{"formula": "SnNbTe₄", "sg": "P3m1", "case": "+1.5% biaxial strain in the (0001) plane", "xc": "rVV10", "unit-cell parameter a [Å]": 4.018, "lattice parameter c [Å]": 13.58, "crystallographic density D_x [g cm⁻³]": 6.314, "mean nearest-neighbour distance [Å]": 2.937, "smallest first-neighbour distance of tellurium [Å]": 2.891, "distance from tellurium to the furthest atom in its first coordination sphere [Å]": 2.987}
{"formula": "Ag₃Co", "sg": "Pmm2", "xc": "EAM (force field)", "lowest optical-branch frequency at the BZ center (negative for an imaginary mode) [cm^-1]": 80.23}
{"formula": "gamma-MoC", "sg": "P6̄m2", "case": "at 6 GPa", "xc": "PET-OMat-S (machine-learned potential)", "mean atomic volume [Å³ per atom]": 10}
{"formula": "Ti2Ta2Ir5Ni", "sg": "P4mm", "xc": "PBEsol", "mean atomic volume [Å³ per atom]": 15}
{"formula": "La2LuAl3O9", "sg": "Cmmm", "xc": "PBE", "formation enthalpy [eV per atom]": -3.2}
{"formula": "Al₂CuRu", "sg": "P4/mmm", "case": "-2% biaxial strain in the (100) plane", "xc": "PBE", "mean atomic volume [Å³ per atom]": 13}
{"formula": "rock-salt ZnO", "sg": "Fm-3m", "case": "+2% uniaxial strain along [110]", "experiment": "ZnO (P63mc): highest zone-centre phonon 552 cm⁻¹ (the silent B1 mode, at 10 K, by inelastic neutron scattering, on a single crystal)", "xc": "PW91", "remark": "without LO-TO splitting", "highest Γ-point phonon frequency [cm^-1]": 254}
{"formula": "AlAuPCl", "sg": "R3m", "xc": "vdW-DF-cx", "formation enthalpy [eV per atom]": -0.3}